Ni4In3Si3 in Pm, #6
functional: SevenNet-0 (machine-learned potential)
remark: doubtful: it relaxed to a cell whose proportions differ from the given one's by over 8%
cell volume per atom: 16 Å³ per atom

1T-zirconium diselenide in P-3m1, #164
functional: LDA
cell volume per atom: 24 Å³ per atom

HfZr2TiSi4 in Pmm2, #25
functional: r2SCAN
cell volume per atom: 17 Å³ per atom

TiTaO4 in Cmmm, #65, uniaxial [010] strain of -2%
functional: PBE
cell volume per atom: 11 Å³ per atom

BaAg2GeS4 in I-42m, #121
functional: PBE
cell volume per atom: 25 Å³ per atom
experimental value: volume 23.36 Å³/atom (diffraction)

Na2CaOF2 in P4/mmm
functional: PBE
cell volume per atom: 17 Å³ per atom

TaPtSi2 in Pmn21, #31
functional: PBEsol
cell volume per atom: 15 Å³ per atom

Co2AgCu2 in C2/m, #12, uniaxial [001] strain of -1%
functional: EAM (force field)
cell volume per atom: 13 Å³ per atom

MoWTe4 in C2/m, #12, uniaxial [010] strain of +3.6%
functional: rev-vdW-DF2
cell volume per atom: 26 Å³ per atom

Fe2CoNi in P4/mmm, #123
functional: EAM (force field)
remark: doubtful: it relaxed to a cell whose proportions differ from the given one's by over 8%
cell volume per atom: 11 Å³ per atom

TaO2 in I41/amd
functional: PBEsol
cell volume per atom: 12 Å³ per atom
experimental value: TaO2 (I41/a): volume 11.31 Å³/atom (diffraction)

Ag3V5P6 in I-43m
functional: PBE
cell volume per atom: 19 Å³ per atom

Pb2SnTiO6 in P4/mmm, at 2 GPa
functional: PET-OMAD-S (machine-learned potential)
cell volume per atom: 13 Å³ per atom

Ta3Al in Pm-3n
functional: EAM (force field)
cell volume per atom: 19 Å³ per atom

MnFeNi2 in Imm2, #44, ε_biax = -0.5% in the (100) plane
functional: MEAM (force field)
cell volume per atom: 12 Å³ per atom

gray tin (tin)
functional: LAK
cell volume per atom: 38 Å³ per atom
experimental value: volume 34.19 Å³/atom (diffraction)

L10 AgAu in P4/mmm, #123, uniaxial [100] strain of +1%
functional: PET-OMat-S (machine-learned potential)
cell volume per atom: 18 Å³ per atom

omega-tungsten diboride, ε_biax = -1% in the (10-10) plane
functional: PBE
cell volume per atom: 9 Å³ per atom
experimental value: unstrained WB2 (P63/mmc): volume 8.91 Å³/atom (diffraction)

YSi2VO8 in I-4m2, #119
functional: RPBE
cell volume per atom: 11 Å³ per atom

NiCu7In4 in P-3m1, #164
functional: PBEsol
cell volume per atom: 14 Å³ per atom

NaLiTaNbO6 in R3, #146
functional: PBE
cell volume per atom: 12 Å³ per atom

La2RuAlO6 in R-3, #148, uniaxial [0001] strain of -1.5%
functional: PBEsol
cell volume per atom: 11 Å³ per atom

GaAl4As5 in R3m, #160
functional: PBEsol
cell volume per atom: 23 Å³ per atom

Sn2SSe in Pmn21, #31
functional: LDA
cell volume per atom: 24 Å³ per atom